Calculated properties

B2 NbRu (Pm-3m) was studied in rSCAN, where its volume equals 15.7 Å³ per atom. As measured, it has a volume of 16.14 Å³/atom (diffraction).